Relaxed structures from a DFT study of H on Se's site in Bi2Se3 (R-3m)

They can include metastable forms and reference structures, such as a clean host or a free molecule. Learned potentials proposed many of the starting structures, and made any amorphous part.

A periodic cell (Bi38HSe56, charge +1), relaxed in r2SCAN+rVV10:
95
Lattice="-4.1447 9.5717 -9.76 -14.5063 3.5894 0 -4.1447 11.9646 9.76" pbc="T T T"
Bi -16.585 11.941 -7.855
Bi -12.445 11.948 -7.852
Bi -8.304 11.948 -7.856
Se -4.134 7.194 -6.296
Se -14.506 10.781 -6.303
Se -10.358 10.764 -6.305
Se -6.2 10.763 -6.307
Se -16.575 14.361 -6.286
Se -12.457 14.371 -6.322
Se -8.294 14.351 -6.284
Se -10.362 5.973 -3.491
Se -6.225 6.002 -3.453
Se -16.584 9.594 -3.462
Se -12.451 9.588 -3.509
Se -8.28 9.564 -3.458
Se -6.2 13.124 -3.468
Se -10.347 13.183 -3.497
Se -16.59 16.719 -3.462
Se -12.435 16.763 -3.476
Se -8.282 16.75 -3.465
Se -14.5 13.158 -3.449
H -4.088 10.046 -2.668
Bi -8.291 4.741 -1.969
Bi -14.511 8.35 -1.974
Bi -10.407 8.388 -1.976
Bi -12.386 11.988 -1.951
Bi -12.431 4.779 -1.943
Bi -4.143 4.788 -1.922
Bi -16.505 11.958 -1.855
Bi -8.28 11.976 -1.939
Bi -18.629 15.483 -1.889
Bi -6.199 15.532 -1.931
Bi -14.488 15.571 -1.927
Bi -10.348 15.571 -1.927
Bi -16.578 19.124 -1.92
Bi -8.281 19.147 -1.928
Bi -12.428 19.15 -1.927
Bi -6.311 8.334 -1.824
Se -8.223 7.224 -0.092
Se -14.616 10.826 -0.119
Se -10.355 3.592 -0.021
Se -6.212 3.591 -0.006
Se -2.065 3.596 -0.007
Se -12.446 7.194 -0.039
Se -4.145 7.186 0.002
Se -10.37 10.765 -0.021
Se -6.219 10.771 -0.006
Se -16.592 14.354 -0.008
Se -12.437 14.353 -0.009
Se -8.294 14.365 -0.002
Se -14.509 17.943 -0.001
Se -10.361 17.943 -0.003
Se -18.655 17.973 0.03
Se -20.723 21.53 -0.005
Se -16.579 21.53 -0.007
Se -12.432 21.542 -0.001
Bi -10.407 5.944 1.907
Bi -14.529 5.978 1.894
Bi -6.203 5.967 1.934
Bi -16.613 9.565 1.924
Bi -12.425 9.558 1.91
Bi -8.293 9.614 1.927
Bi -4.156 9.569 1.934
Bi -14.52 13.188 1.935
Bi -10.378 13.166 1.895
Bi -6.221 13.174 1.926
Bi -12.436 16.749 1.911
Bi -8.297 16.739 1.921
Bi -16.591 16.759 1.928
Bi -18.656 20.329 1.912
Bi -14.512 20.329 1.915
Bi -10.362 20.332 1.91
Se -14.507 8.38 3.437
Se -10.394 8.383 3.425
Se -12.452 11.959 3.439
Se -6.238 8.378 3.462
Se -16.579 11.965 3.465
Se -8.303 11.972 3.465
Se -10.365 15.547 3.457
Se -18.657 15.559 3.468
Se -14.505 15.556 3.47
Se -6.219 15.553 3.468
Se -16.576 19.14 3.466
Se -12.425 19.141 3.456
Se -14.504 10.756 6.288
Se -10.37 10.764 6.297
Se -6.22 10.77 6.291
Se -16.578 14.347 6.285
Se -12.433 14.33 6.269
Se -8.29 14.361 6.291
Se -18.657 17.926 6.263
Bi -14.502 13.143 7.828
Bi -10.351 13.158 7.836
Bi -6.213 13.162 7.831
Se -18.642 15.559 9.748

A periodic cell (Bi38HSe56, charge +1), relaxed in r2SCAN+rVV10:
95
Lattice="-4.1447 9.5717 -9.76 -14.5063 3.5894 0 -4.1447 11.9646 9.76" pbc="T T T"
Bi -16.602 11.956 -7.879
Bi -12.425 11.961 -7.878
Bi -8.3 11.956 -7.848
Se -4.138 7.202 -6.312
Se -14.509 10.734 -6.326
Se -10.367 10.768 -6.311
Se -6.195 10.766 -6.303
Se -16.573 14.351 -6.285
Se -12.448 14.354 -6.319
Se -8.284 14.352 -6.289
Se -10.365 5.993 -3.492
Se -6.224 6.006 -3.454
Se -16.623 9.617 -3.474
Se -12.462 9.596 -3.498
Se -8.277 9.57 -3.452
Se -14.552 13.185 -3.467
Se -10.373 13.165 -3.469
Se -6.209 13.172 -3.459
Se -16.595 16.774 -3.458
Se -12.431 16.758 -3.478
Se -8.307 16.77 -3.494
H -3.766 9.359 -2.638
Bi -8.301 4.757 -1.967
Bi -10.403 8.405 -1.969
Bi -6.238 15.584 -1.968
Bi -16.544 19.188 -1.958
Bi -12.433 4.806 -1.945
Bi -4.138 4.794 -1.937
Bi -14.53 8.417 -1.939
Bi -16.654 12.027 -1.883
Bi -12.459 11.987 -1.93
Bi -8.293 11.976 -1.924
Bi -18.634 15.646 -1.85
Bi -14.497 15.576 -1.938
Bi -10.356 15.561 -1.93
Bi -12.423 19.151 -1.929
Bi -8.285 19.162 -1.94
Bi -6.29 8.327 -1.818
Se -8.222 7.228 -0.085
Se -18.656 17.837 -0.112
Se -14.497 3.598 -0.012
Se -10.358 3.595 -0.028
Se -6.219 3.589 -0.001
Se -2.068 3.594 -0.002
Se -12.437 7.196 -0.03
Se -4.148 7.187 -0.004
Se -14.497 10.768 0.017
Se -10.37 10.777 -0.02
Se -6.214 10.781 -0.001
Se -16.592 14.363 -0.013
Se -12.441 14.366 -0.012
Se -8.286 14.373 -0.006
Se -14.513 17.958 -0.01
Se -10.363 17.952 -0.01
Se -20.721 21.536 -0.016
Se -16.584 21.536 -0.021
Se -12.439 21.546 -0.01
Bi -14.524 5.988 1.901
Bi -10.401 5.971 1.922
Bi -16.576 9.57 1.922
Bi -12.449 9.576 1.894
Bi -8.303 9.599 1.933
Bi -4.157 9.573 1.932
Bi -6.244 13.148 1.928
Bi -14.514 13.153 1.922
Bi -10.383 13.17 1.892
Bi -16.564 16.737 1.935
Bi -8.303 16.742 1.908
Bi -12.443 16.762 1.904
Bi -14.51 20.335 1.898
Bi -10.37 20.34 1.905
Bi -18.659 20.364 1.925
Bi -6.203 5.964 1.951
Se -10.355 8.364 3.443
Se -12.435 11.971 3.449
Se -10.368 15.559 3.449
Se -16.587 19.138 3.446
Se -14.507 8.377 3.453
Se -6.226 8.376 3.465
Se -16.578 11.965 3.465
Se -8.304 11.975 3.471
Se -18.651 15.562 3.463
Se -14.503 15.558 3.464
Se -6.213 15.558 3.45
Se -12.433 19.153 3.452
Se -14.507 10.781 6.272
Se -10.343 10.787 6.264
Se -6.22 10.779 6.286
Se -16.585 14.369 6.275
Se -12.431 14.351 6.263
Se -8.288 14.366 6.282
Se -18.66 17.972 6.283
Bi -14.508 13.171 7.816
Bi -10.348 13.174 7.83
Bi -6.208 13.18 7.823

A periodic cell (Bi20HSe29, charge -1), relaxed in r2SCAN+rVV10:
50
Lattice="-10.3616 3.5894 0 -4.1447 -4.7858 -9.76 -6.217 -5.9823 9.76" pbc="T T T"
Bi -12.452 -2.376 -7.835
Bi -8.258 -2.435 -7.834
Se -14.521 -3.571 -6.327
Se -10.382 -3.603 -6.286
Se -6.195 -3.604 -6.293
Se -12.431 -0.001 -6.28
H -13.489 -1.875 -3.755
Se -10.32 -1.177 -3.574
Se -12.403 -4.893 -3.527
Se -16.55 -4.68 -3.456
Se -6.277 -1.226 -3.468
Se -8.309 -4.761 -3.446
Bi -12.486 -2.39 -2.297
Bi -18.614 -5.916 -1.957
Bi -6.111 -5.678 -1.98
Bi -4.359 -2.632 -1.976
Bi -10.356 -6.004 -1.875
Bi -14.546 -5.948 -1.922
Bi -8.368 -2.353 -1.91
Bi -10.44 1.233 -1.942
Se -16.566 -7.172 -0.012
Se -12.451 -7.204 -0.011
Se -8.276 -7.165 0.016
Se -14.537 -3.579 -0.011
Se -10.326 -3.614 0.038
Se -6.261 -3.578 0.019
Se -12.461 0.005 -0.028
Se -8.309 0.017 -0.008
Se -4.156 0.024 -0.013
Bi -2.081 -1.211 1.846
Bi -10.322 -8.383 1.886
Bi -16.541 -4.763 1.888
Bi -12.466 -4.789 1.876
Bi -8.353 -4.792 1.94
Bi -14.507 -1.209 1.935
Bi -10.399 -1.194 1.866
Bi -6.237 -1.173 1.928
Se -4.145 -2.363 3.449
Se -10.392 -5.996 3.467
Se -6.189 -5.978 3.477
Se -14.493 -5.942 3.463
Se -12.434 -2.385 3.455
Se -8.317 -2.358 3.457
Se -8.39 -7.256 6.296
Se -14.524 -3.57 6.295
Se -10.396 -3.596 6.278
Se -6.228 -3.586 6.297
Bi -12.465 -4.774 7.83
Bi -8.349 -4.829 7.813
Se -6.21 -5.976 9.724

A periodic cell (Bi20HSe29, charge -1), relaxed in r2SCAN+rVV10:
50
Lattice="-10.3616 3.5894 0 -4.1447 -4.7858 -9.76 -6.217 -5.9823 9.76" pbc="T T T"
Bi -12.442 -2.37 -7.867
Bi -8.25 -2.438 -7.856
Se -10.376 -3.589 -6.311
Se -6.172 -3.603 -6.321
Se -14.514 -3.549 -6.344
Se -12.423 0.004 -6.302
Se -10.339 -1.175 -3.592
Se -12.392 -4.885 -3.538
Se -16.539 -4.674 -3.503
Se -8.316 -4.742 -3.485
H -13.609 -1.882 -3.498
Se -6.288 -1.205 -3.505
Bi -12.426 -2.435 -2.184
Bi -18.605 -5.903 -1.985
Bi -14.543 -5.934 -1.959
Bi -6.12 -5.661 -2.025
Bi -4.37 -2.598 -2.015
Bi -10.443 1.23 -1.982
Bi -10.342 -6.008 -1.901
Bi -8.367 -2.34 -1.946
Se -12.458 -0.001 -0.058
Se -16.557 -7.163 -0.032
Se -12.443 -7.199 -0.036
Se -8.256 -7.153 -0.007
Se -14.511 -3.557 -0.048
Se -6.265 -3.574 0.007
Se -8.308 0.028 -0.031
Se -4.154 0.028 -0.037
Se -10.28 -3.628 0.051
Bi -2.074 -1.197 1.823
Bi -10.308 -8.372 1.855
Bi -16.539 -4.765 1.877
Bi -12.447 -4.777 1.865
Bi -8.332 -4.793 1.945
Bi -14.503 -1.203 1.92
Bi -10.388 -1.186 1.858
Bi -6.23 -1.167 1.905
Se -14.481 -5.951 3.431
Se -12.423 -2.371 3.445
Se -4.136 -2.352 3.427
Se -8.303 -2.348 3.447
Se -10.392 -6.006 3.456
Se -6.169 -5.989 3.475
Se -8.383 -7.255 6.248
Se -10.392 -3.583 6.248
Se -14.515 -3.559 6.269
Se -6.226 -3.587 6.271
Bi -12.459 -4.765 7.805
Bi -8.355 -4.833 7.787
Se -6.202 -5.967 9.694

A periodic cell (Bi20HSe29, charge -1), relaxed in HSE06 with forces of up to 0.12 eV/Å left:
50
Lattice="-10.3616 3.5894 0 -4.1447 -4.7858 -9.76 -6.217 -5.9823 9.76" pbc="T T T"
Bi -12.462 -2.377 -7.837
Bi -8.265 -2.447 -7.841
Se -14.536 -3.571 -6.359
Se -10.392 -3.606 -6.31
Se -6.201 -3.595 -6.326
Se -12.446 -0.006 -6.309
H -13.446 -1.927 -3.864
Se -12.408 -4.897 -3.494
Se -10.338 -1.175 -3.549
Se -8.307 -4.753 -3.424
Se -16.556 -4.691 -3.43
Se -6.294 -1.232 -3.433
Bi -12.53 -2.379 -2.369
Bi -10.351 -5.993 -1.862
Bi -18.624 -5.907 -1.944
Bi -14.563 -5.948 -1.908
Bi -6.143 -5.694 -1.938
Bi -4.369 -2.601 -1.934
Bi -8.388 -2.358 -1.903
Bi -10.455 1.236 -1.932
Se -16.577 -7.172 -0.011
Se -12.46 -7.202 -0.007
Se -8.294 -7.171 0.025
Se -14.549 -3.587 -0.001
Se -10.348 -3.605 0.027
Se -6.27 -3.574 0.013
Se -12.468 0.02 -0.02
Se -8.319 0.017 -0.009
Se -4.162 0.039 0
Bi -2.098 -1.213 1.834
Bi -10.325 -8.384 1.883
Bi -16.548 -4.755 1.877
Bi -12.472 -4.779 1.869
Bi -8.372 -4.789 1.918
Bi -14.513 -1.212 1.925
Bi -10.41 -1.193 1.853
Bi -6.239 -1.163 1.921
Se -10.394 -5.99 3.431
Se -6.207 -5.968 3.438
Se -14.497 -5.943 3.418
Se -12.445 -2.377 3.429
Se -8.321 -2.358 3.414
Se -4.157 -2.371 3.417
Se -8.387 -7.252 6.321
Se -14.527 -3.565 6.335
Se -10.405 -3.588 6.312
Se -6.244 -3.584 6.334
Bi -12.467 -4.781 7.842
Bi -8.369 -4.832 7.826
Se -6.22 -5.976 9.73

A periodic cell (Bi20HSe29, net moment 1 μB), relaxed in HSE06:
50
Lattice="-10.3616 3.5894 0 -4.1447 -4.7858 -9.76 -6.217 -5.9823 9.76" pbc="T T T"
Bi -12.43 -2.383 -7.892
Bi -8.296 -2.387 -7.861
Se -10.357 -3.576 -6.351
Se -6.152 -3.566 -6.357
Se -14.503 -3.547 -6.358
Se -12.43 0.008 -6.335
Se -12.479 -4.762 -3.466
Se -10.405 -1.195 -3.465
Se -16.6 -4.752 -3.449
Se -8.299 -4.78 -3.423
Se -6.243 -1.193 -3.445
H -13.981 -1.587 -2.764
Bi -18.679 -5.986 -1.965
Bi -14.535 -5.964 -1.938
Bi -6.288 -5.985 -1.862
Bi -10.42 -5.946 -1.947
Bi -12.475 -2.39 -1.892
Bi -8.328 -2.363 -1.918
Bi -4.204 -2.329 -1.888
Bi -10.411 1.191 -1.941
Se -8.188 -7.09 -0.12
Se -4.171 -0.097 -0.141
Se -16.562 -7.175 -0.01
Se -12.437 -7.184 -0.037
Se -14.517 -3.574 -0.019
Se -6.247 -3.589 0.017
Se -12.45 0.004 -0.022
Se -8.309 0.02 -0.019
Se -10.277 -3.626 0.076
Bi -10.353 -8.381 1.898
Bi -16.555 -4.783 1.919
Bi -12.411 -4.791 1.882
Bi -8.286 -4.763 1.942
Bi -14.511 -1.208 1.923
Bi -10.365 -1.195 1.896
Bi -6.236 -1.198 1.901
Bi -2.043 -1.21 1.884
Se -14.5 -6.005 3.407
Se -10.382 -5.992 3.432
Se -12.422 -2.393 3.414
Se -8.293 -2.352 3.44
Se -4.135 -2.354 3.403
Se -6.163 -5.999 3.455
Se -8.356 -7.192 6.309
Se -14.546 -3.587 6.279
Se -10.388 -3.578 6.288
Se -6.226 -3.563 6.296
Bi -8.311 -4.753 7.8
Bi -12.481 -4.747 7.808
Se -6.209 -5.96 9.724

A periodic cell (Bi20HSe29, charge +1), relaxed in DD-RSH-CAM with forces of up to 0.13 eV/Å left:
50
Lattice="-10.3616 3.5894 0 -4.1447 -4.7858 -9.76 -6.217 -5.9823 9.76" pbc="T T T"
Bi -12.431 -2.388 -7.887
Bi -8.288 -2.397 -7.867
Se -14.498 -3.553 -6.335
Se -10.348 -3.575 -6.333
Se -6.171 -3.572 -6.336
Se -12.443 0.006 -6.343
Se -12.427 -4.786 -3.475
Se -8.27 -4.79 -3.472
Se -16.572 -4.744 -3.463
Se -10.374 -1.217 -3.463
Se -6.211 -1.228 -3.489
H -4.568 -4.388 -2.577
Bi -18.646 -5.978 -1.986
Bi -14.517 -5.975 -1.952
Bi -10.374 -6.028 -1.993
Bi -8.281 -2.363 -1.978
Bi -10.382 1.212 -1.959
Bi -6.251 -5.925 -1.868
Bi -4.224 -2.464 -1.868
Bi -12.326 -2.473 -1.84
Se -12.422 -7.185 -0.052
Se -8.227 -7.117 -0.078
Se -10.475 -3.53 -0.125
Se -16.561 -7.177 -0.016
Se -14.519 -3.583 -0.014
Se -6.253 -3.591 0
Se -12.459 -0.013 -0.015
Se -8.298 -0.001 -0.02
Se -4.144 0.007 -0.033
Bi -10.367 -8.399 1.882
Bi -16.564 -4.808 1.889
Bi -12.47 -4.802 1.913
Bi -14.489 -1.185 1.917
Bi -10.363 -1.163 1.931
Bi -6.213 -1.174 1.904
Bi -2.056 -1.189 1.883
Bi -8.264 -4.801 1.982
Se -14.516 -5.97 3.449
Se -10.371 -5.983 3.424
Se -12.435 -2.385 3.443
Se -8.286 -2.362 3.445
Se -4.119 -2.358 3.426
Se -6.254 -5.963 3.456
Se -6.227 -3.623 6.25
Se -8.346 -7.259 6.29
Se -14.522 -3.602 6.263
Se -10.383 -3.599 6.269
Bi -12.441 -4.791 7.802
Bi -8.326 -4.82 7.794
Se -6.201 -5.965 9.719

A periodic cell (Bi20HSe29, charge -1), relaxed in DD-RSH-CAM:
50
Lattice="-10.3616 3.5894 0 -4.1447 -4.7858 -9.76 -6.217 -5.9823 9.76" pbc="T T T"
Bi -12.466 -2.373 -7.825
Bi -8.262 -2.443 -7.836
Se -14.536 -3.574 -6.341
Se -10.391 -3.607 -6.29
Se -6.204 -3.586 -6.304
Se -12.454 -0.005 -6.284
H -13.415 -1.934 -3.989
Se -10.325 -1.171 -3.569
Se -12.414 -4.901 -3.513
Se -8.297 -4.767 -3.427
Se -16.56 -4.697 -3.434
Se -6.279 -1.237 -3.445
Bi -12.568 -2.351 -2.438
Bi -14.564 -5.957 -1.904
Bi -10.358 -5.99 -1.867
Bi -18.628 -5.918 -1.948
Bi -6.122 -5.716 -1.935
Bi -4.344 -2.616 -1.94
Bi -8.382 -2.36 -1.905
Bi -10.454 1.237 -1.93
Se -16.581 -7.174 -0.014
Se -12.46 -7.2 0
Se -8.283 -7.161 0.015
Se -14.552 -3.595 0.017
Se -10.361 -3.597 0.019
Se -6.266 -3.575 0.006
Se -12.466 0.028 -0.008
Se -8.319 0.018 -0.004
Se -4.162 0.029 -0.006
Bi -2.097 -1.214 1.843
Bi -10.327 -8.385 1.893
Bi -16.545 -4.755 1.886
Bi -12.477 -4.783 1.879
Bi -8.383 -4.783 1.923
Bi -14.518 -1.207 1.938
Bi -10.412 -1.19 1.857
Bi -6.248 -1.163 1.935
Se -14.499 -5.938 3.447
Se -12.447 -2.375 3.445
Se -8.33 -2.356 3.439
Se -4.159 -2.368 3.441
Se -10.394 -5.991 3.454
Se -6.21 -5.968 3.456
Se -8.384 -7.243 6.312
Se -14.531 -3.569 6.316
Se -10.405 -3.59 6.297
Se -6.242 -3.578 6.318
Bi -12.474 -4.781 7.836
Bi -8.36 -4.823 7.821
Se -6.221 -5.978 9.736

A periodic cell (Bi20HSe29, net moment 1 μB), relaxed in DD-RSH-CAM:
50
Lattice="-10.3616 3.5894 0 -4.1447 -4.7858 -9.76 -6.217 -5.9823 9.76" pbc="T T T"
Bi -12.431 -2.381 -7.882
Bi -8.291 -2.394 -7.852
Se -10.358 -3.577 -6.331
Se -6.145 -3.568 -6.332
Se -14.504 -3.54 -6.331
Se -12.437 0.01 -6.31
Se -12.483 -4.759 -3.487
Se -8.298 -4.778 -3.45
Se -16.596 -4.746 -3.469
Se -10.412 -1.192 -3.486
Se -6.247 -1.197 -3.463
H -13.967 -1.597 -2.766
Bi -18.676 -5.979 -1.972
Bi -10.414 -5.944 -1.957
Bi -10.41 1.194 -1.952
Bi -14.534 -5.965 -1.948
Bi -6.28 -5.972 -1.879
Bi -12.477 -2.39 -1.896
Bi -8.332 -2.366 -1.929
Bi -4.209 -2.341 -1.902
Se -8.188 -7.088 -0.12
Se -4.17 -0.1 -0.142
Se -16.56 -7.176 -0.01
Se -12.436 -7.185 -0.039
Se -14.522 -3.575 -0.018
Se -6.249 -3.588 0.015
Se -12.454 0.008 -0.022
Se -8.309 0.021 -0.02
Se -10.28 -3.625 0.077
Bi -10.351 -8.381 1.901
Bi -16.558 -4.787 1.928
Bi -12.409 -4.792 1.891
Bi -8.291 -4.761 1.947
Bi -14.512 -1.205 1.934
Bi -10.365 -1.193 1.906
Bi -6.234 -1.199 1.908
Bi -2.043 -1.205 1.891
Se -14.498 -6.007 3.423
Se -12.423 -2.391 3.437
Se -4.132 -2.35 3.426
Se -10.38 -5.995 3.452
Se -6.171 -5.998 3.471
Se -8.292 -2.35 3.459
Se -8.361 -7.2 6.289
Se -14.543 -3.586 6.262
Se -10.386 -3.58 6.266
Se -6.228 -3.566 6.275
Bi -12.476 -4.751 7.799
Bi -8.314 -4.76 7.792
Se -6.208 -5.959 9.722

A periodic cell (Bi20HSe29, charge +1), relaxed in HSE06 with forces of up to 0.10 eV/Å left:
50
Lattice="-10.3616 3.5894 0 -4.1447 -4.7858 -9.76 -6.217 -5.9823 9.76" pbc="T T T"
Bi -12.436 -2.403 -7.877
Bi -8.309 -2.407 -7.876
Se -14.505 -3.568 -6.322
Se -10.367 -3.596 -6.331
Se -6.148 -3.585 -6.296
Se -12.452 -0.018 -6.318
Se -12.46 -4.792 -3.473
Se -8.325 -4.826 -3.474
Se -10.365 -1.219 -3.464
Se -6.221 -1.218 -3.501
Se -16.619 -4.813 -3.449
H -4.194 -4.097 -2.828
Bi -18.688 -6.037 -1.985
Bi -10.431 -6.039 -2.005
Bi -8.271 -2.388 -1.977
Bi -10.382 1.199 -1.953
Bi -14.531 -6.003 -1.916
Bi -6.379 -6.049 -1.859
Bi -12.332 -2.456 -1.855
Bi -4.183 -2.447 -1.916
Se -10.495 -3.535 -0.151
Se -8.201 -7.105 -0.144
Se -6.223 -3.605 -0.051
Se -16.555 -7.174 0.019
Se -12.437 -7.165 -0.014
Se -14.524 -3.595 -0.003
Se -12.46 -0.012 -0.02
Se -8.288 -0.02 -0.021
Se -4.15 0.128 0.069
Bi -10.391 -8.422 1.947
Bi -16.545 -4.808 1.926
Bi -12.49 -4.795 1.917
Bi -14.491 -1.168 1.892
Bi -10.372 -1.166 1.926
Bi -6.218 -1.179 1.888
Bi -2.065 -1.202 1.894
Bi -8.255 -4.784 1.98
Se -10.352 -5.976 3.42
Se -6.253 -5.936 3.446
Se -12.438 -2.36 3.432
Se -8.298 -2.377 3.436
Se -4.126 -2.365 3.423
Se -14.526 -5.902 3.473
Se -8.299 -7.22 6.283
Se -14.522 -3.626 6.27
Se -10.381 -3.614 6.294
Se -6.243 -3.647 6.257
Bi -12.439 -4.817 7.819
Bi -8.328 -4.827 7.816
Se -16.575 -2.394 9.74

A periodic cell (Bi20HSe29, charge +1), relaxed in DD-RSH-CAM with forces of up to 0.21 eV/Å left:
50
Lattice="-10.3616 3.5894 0 -4.1447 -4.7858 -9.76 -6.217 -5.9823 9.76" pbc="T T T"
Bi -12.433 -2.404 -7.869
Bi -8.308 -2.414 -7.87
Se -14.506 -3.563 -6.313
Se -10.365 -3.591 -6.312
Se -6.149 -3.588 -6.288
Se -12.455 -0.019 -6.304
Se -16.613 -4.803 -3.466
Se -12.453 -4.785 -3.471
Se -8.315 -4.823 -3.485
Se -10.371 -1.224 -3.48
Se -6.212 -1.228 -3.509
H -4.212 -4.125 -2.807
Bi -18.681 -6.024 -1.987
Bi -10.417 -6.04 -2.005
Bi -8.272 -2.383 -1.982
Bi -10.384 1.19 -1.955
Bi -14.531 -6.001 -1.924
Bi -6.355 -6.036 -1.87
Bi -4.17 -2.458 -1.924
Bi -12.346 -2.437 -1.861
Se -10.496 -3.533 -0.156
Se -8.204 -7.105 -0.139
Se -16.558 -7.177 0.017
Se -12.437 -7.167 -0.02
Se -14.526 -3.596 0
Se -6.23 -3.601 -0.042
Se -12.46 -0.007 -0.017
Se -8.292 -0.016 -0.025
Se -4.148 0.102 0.052
Bi -10.384 -8.413 1.948
Bi -16.557 -4.804 1.923
Bi -12.484 -4.795 1.921
Bi -14.488 -1.17 1.897
Bi -10.379 -1.165 1.93
Bi -6.216 -1.177 1.892
Bi -2.069 -1.203 1.898
Bi -8.26 -4.791 1.978
Se -10.358 -5.974 3.441
Se -12.439 -2.363 3.449
Se -8.298 -2.378 3.444
Se -4.132 -2.364 3.438
Se -14.529 -5.91 3.476
Se -6.247 -5.934 3.459
Se -6.244 -3.649 6.243
Se -8.306 -7.221 6.273
Se -14.525 -3.623 6.261
Se -10.381 -3.612 6.277
Bi -12.439 -4.814 7.81
Bi -8.328 -4.82 7.809
Se -16.574 -2.392 9.738
